DFT results

* C25 Hf12 Ti36 (P-31m), spin polarization neglected: DFT (r2SCAN) V/N 13.9 A^3/atom
* Ru2Ge3 (P-4c2): r2SCAN+rVV10 V/N 15.1 A^3/atom [experiment: volume = 14.76 Å³/atom (diffraction)]
* Al1 La1 Pt1 (Pnma): DFT (r2SCAN) V/N 21.7 A^3/atom
* Ag4Cu8RhP3S16 (Cm): DFT (r2SCAN) V/N 18.6 A^3/atom
* K6 S4 Zn1 (P6_3mc): r2SCAN+rVV10 V/N 28.2 A^3/atom
* NdCu4Si2 (Cmmm): DFT (r2SCAN) V/N 15.0 A^3/atom
* Pt32Si16F (P4/mmm), no spin: DFT (r2SCAN) V/N 15.2 A^3/atom
* K2 Mg1 Te2 (Ibam): r2SCAN+rVV10 V/N 36.9 A^3/atom